According to DD-RSH-CAM, MgTa2O6 in Imm2 has a computed band-gap energy of 5.66 eV. As measured, MgTa2O6 (P42/mnm) has an optical gap of 4.28 eV (at an unstated temperature, from the absorption edge in transmission, on a single crystal).
At the HSE level, cubic LiFe2Si in Fm-3m, cubic shows a N(E) within ~0.2 eV of E_F of 0.317 states/eV per atom, a spin polarisation near the Fermi level of -48.06 % and a largest atomic spin magnetic moment of 3.276 Bohr magnetons.
According to r²SCAN, tetragonal NaZnAsO4 in I-4, tetragonal (+1% axial strain in the [100] direction) (remark: doubtful: two programs disagree under PBEsol) has a longest O bond length in the first coordination shell of 1.694 angstrom.
At the HSE level, tetragonal In4GeSb2Se in I-42m, tetragonal (remark: doubtful: the gap is so narrow that the bands may be inverted) shows an average electron effective mass of 0.02 m_e.